We ran rVV10 on Mg3BN3 (magnesium boron nitride) in P6_3/mmc and found that its computed minimum direct band gap is 1.298 eV. When RbLiSeO4 in F-43m is calculated with WC, the computed minimum direct band gap is 3.967 eV. We ran HISS+SOC on Ga4PAsSb2 in P-4m2 and found that its computed minimum direct band gap is 0.895 eV and its hole effective mass (harmonic mean over directions) is 0.129 m0. We ran HSE on InS (indium monosulfide) in Pnnm (-3% biaxial strain parallel to (010)) (remark: doubtful: the result may owe much to the strain of another method's geometry) and found that its computed minimum direct band gap is 2.391 eV. Experimentally, unstrained InS (orthorhombic, Pnnm) has a smallest direct gap of 2.58 eV (single crystal, 10 K, optical absorption).